{"compound": "Ni-Cu-Al compound NiCuAl₂", "space_group": "P4/mmm, #123", "system": "under biaxial strain of +1.5% in the (001) plane", "method": "PET-OMAD-S (machine-learned potential)", "total energy per atom referenced to zero strain [meV per atom]": 1.572, "avg. in-plane stress (+ = tension) [GPa]": 1.440}
{"compound": "In₄AlSb₂As₃", "space_group": "R3m, #160", "method": "PET-OMAD-S (machine-learned potential)", "elastic constant C44 [GPa]": 20.29, "νH": 0.297, "empirically estimated Vickers hardness [GPa]": 3.512, "speed of sound (longitudinal, polycrystalline) [km s⁻¹]": 3.880, "transverse wave speed cT in a polycrystalline solid [km s⁻¹]": 2.084, "θD from the mean sound velocity [K]": 224.0}
{"compound": "PbHgSeTe", "space_group": "R3m, #160", "system": "at 2 gigapascals", "method": "DFT-LDA", "density of states N(E) averaged over approximately EF ± 0.2 eV [states/eV per atom]": 0.299, "average vF [10⁵ m/s]": 6.590}
{"compound": "lithium bismuth vanadium oxide Li₂BiVO₆", "space_group": "P4/m, #83", "method": "MACE-MPA-0 (machine-learned potential)", "Hill-averaged shear modulus GH [GPa]": 58.10, "E_VRH [GPa]": 149.7, "elastic constant C11 [GPa]": 177.9, "elastic constant C12 [GPa]": 117.5, "elastic constant C13 [GPa]": 47.22, "elastic constant C33 [GPa]": 281.0}
{"compound": "elpasolite Cs2LiLaCl6", "space_group": "Fm-3m", "system": "at 1 GPa", "method": "HSE06@PBE", "remark": "doubtful: the result may have an error that comes from the set-up or the analysis", "computed band gap Eg [eV]": 8.3}
{"compound": "lead strontium fluoride PbSr₃F₈", "space_group": "C2/m, #12", "method": "PET-MAD-S 1.6 (machine-learned potential)", "V/N [Å3/atom]": 16}
{"compound": "Mo₄SSe₃Te₄", "space_group": "P3m1, #156", "system": "under biaxial strain of +1.6% in the (0001) plane", "method": "DFT-LDA", "V/N [Å3/atom]": 22}
{"compound": "NiSi2", "space_group": "Fm-3m", "method": "rVV10", "bulk modulus K [GPa]": 134}
{"compound": "indium gallium aluminum nitride In₂GaAl₃N₆", "space_group": "Cm, #8", "system": "+0.8% uniaxial strain parallel to [010]", "method": "DFT (PBEsol)", "longest In bond length in the first coordination shell [Å]": 2.170, "mean transverse normal strain [%]": -0.213}
{"compound": "lanthanum aluminum tantalum oxide LaAlTa₂O₈", "space_group": "C2, #5", "method": "DFT (r2SCAN)", "remark": "doubtful: it includes the strain energy of another functional's geometry", "ΔEf [eV/atom]": -3.2}
{"compound": "TlGaPAs", "space_group": "Pmm2, #25", "system": "under biaxial strain of -0.75% in the (001) plane", "method": "DFT (PBEsol)", "lattice parameter a [Å]": 4.050, "unit-cell parameter b [Å]": 4.092, "c-axis lattice parameter [Å]": 5.929, "crystal density [g/cc]": 6.422, "avg. NN distance rNN [Å]": 2.459, "distance from thallium to the closest atom in its first coordination shell [Å]": 2.582}
{"compound": "Cd₂SSe", "space_group": "P3m1, #156", "method": "hybrid DFT (HSE06)", "remark": "doubtful: it includes the strain energy of another functional's geometry", "ΔE relative to the Pmc21 configuration [meV per atom]": 4.106}
{"compound": "WSiC₂", "space_group": "R3m, #160", "method": "DFT (r2SCAN)", "remark": "doubtful: it includes the strain energy of another functional's geometry", "ΔEf [eV/atom]": 0.2}
{"compound": "nickel hafnium oxide NiHfO₃", "space_group": "R3̄, #148", "method": "DFT (PBE)", "V/N [Å3/atom]": 11}
{"compound": "lanarkite (Pb₂SO₅)", "system": "-1% uniaxial strain parallel to [010]", "method": "DFT (PBE)", "V/N [Å3/atom]": 17, "experimental value": "unstrained Pb2SO5 (C2/m): volume = 15.39 Å³/atom (diffraction)"}
{"compound": "lead sodium oxide PbNaO₂", "space_group": "P4/mmm, #123", "method": "revPBE", "density of states N(E) averaged over approximately EF ± 0.2 eV [states/eV per atom]": 0.177, "average vF [10⁵ m/s]": 7.696}
{"compound": "SnGeSiN4", "space_group": "I212121", "method": "HSE06@PBE", "computed band gap Eg [eV]": 3.0}
{"compound": "hexagonal gadolinium oxide", "space_group": "P3̄m1, #164", "method": "DFT (r2SCAN)", "remark": "without LO-TO splitting", "maximum zone-center phonon frequency (no LO-TO splitting) [cm^-1]": 475, "experimental value": "Gd2O3 (Ia-3): highest zone-centre phonon = 569 cm⁻¹ (powder, Raman)"}
{"compound": "Bi₂Sb₂S₃Te₃", "space_group": "R3m, #160", "system": "+3% (001) biaxial strain, out-of-plane dimension fixed", "method": "PBE+D3(BJ)", "avg. NN distance rNN [Å]": 2.949, "distance from bismuth to the closest atom in its first coordination shell [Å]": 2.798, "longest Bi bond length in the first coordination shell [Å]": 3.056}
{"compound": "Co-Ag-Cu compound CoAg₂Cu", "space_group": "Pmm2, #25", "system": "at 6 gigapascals", "method": "DFT (PBEsol)", "magnetization M [μ_B/atom]": 0.4}
{"compound": "Ba-Bi compound Ba₅Bi₃", "space_group": "P6₃/mcm, #193", "method": "PET-OMAD-S (machine-learned potential)", "V/N [Å3/atom]": 43}
{"compound": "rutile titanium dioxide", "space_group": "P4₂/mnm, #136", "system": "under biaxial strain of +3% in the (001) plane", "method": "Buckingham (force field)", "total energy per atom referenced to zero strain [meV per atom]": 24.07, "avg. in-plane stress (+ = tension) [GPa]": 12.12}
{"compound": "alpha-Zr", "space_group": "P63/mmc", "system": "+1% uniaxial strain along [0001]", "method": "EAM (force field)", "lowest optical phonon frequency at Γ (imaginary shown as negative) [cm^-1]": 86.06}
{"compound": "Pd-Ni-Sn compound PdNiSn₂", "space_group": "Pmn2₁, #31", "method": "DFT-LDA", "crystal density [g/cc]": 9.721, "avg. NN distance rNN [Å]": 2.557, "lattice parameter a [Å]": 3.803, "unit-cell parameter b [Å]": 5.914, "c-axis lattice parameter [Å]": 6.114, "mean bond length between the Sn site and its 8 nearest neighbours [Å]": 2.774}
{"compound": "Ga₃InAs₃Sb", "space_group": "Cm, #8", "method": "PBE+D3(BJ)", "remark": "doubtful: the cell isn't fully relaxed", "ΔEf [eV/atom]": -0.2}
{"compound": "GaAlNAs", "space_group": "R3m, #160", "system": "+1.5% (0001) biaxial strain, out-of-plane dimension fixed", "method": "DFT (r2SCAN)", "density of states N(E) averaged over approximately EF ± 0.2 eV [states/eV per atom]": 0.113, "total energy per atom referenced to zero strain [meV per atom]": 4.912, "avg. in-plane stress (+ = tension) [GPa]": 3.119}
{"compound": "fcc iron", "method": "PET-OMat-S (machine-learned potential)", "remark": "not the ground state", "Hill-averaged shear modulus GH [GPa]": 99.36, "E_VRH [GPa]": 227.0, "energy with respect to the hexagonal close-packed structure [meV per atom]": 41.81, "νH": 0.142, "speed of sound (longitudinal, polycrystalline) [km s⁻¹]": 5.152, "transverse wave speed cT in a polycrystalline solid [km s⁻¹]": 3.327, "experimental value": "Young's modulus = 120 GPa (austenite (fcc), 1185 K, dynamic technique); Fe (Im-3m): longitudinal speed of sound = 5.95 km/s (polycrystal, 295 K), transverse speed of sound = 3.24 km/s (polycrystal, 295 K); Fe (phase not stated): Poisson's ratio = 0.285 (80 K); Fe (α, Im-3m): shear modulus = 82 GPa (293 K)"}
{"compound": "SiO₂ (silica)", "space_group": "Ama2, #40", "system": "under biaxial strain of -2% in the (100) plane", "method": "HSE06@PBE", "computed Eg (direct) [eV]": 7.583, "experimental value": "unstrained SiO2 (P42/mnm): optical gap = 8.75 eV (single crystal, 290 K, optical absorption threshold)"}
{"compound": "NiAs-type chromium monotelluride", "method": "vdW-DF-C09", "lowest optical phonon frequency at Γ (imaginary shown as negative) [cm^-1]": 118.3}
{"compound": "WMoSe₂Te₂", "space_group": "P3m1, #156", "method": "HSE06@PBE", "computed band gap Eg [eV]": 1.0}
{"compound": "gold aluminum chloride AuAlCl₄", "space_group": "C2/m, #12", "system": "at 3 gigapascals", "method": "GLLB-SC", "effective mass of electrons [m0]": 0.53}
{"compound": "Sn₂SbNbO₆", "space_group": "Amm2, #38", "system": "cell parameters taken from Pb₂SbNbO₆", "method": "PBE0", "computed Eg (direct) [eV]": 3.248}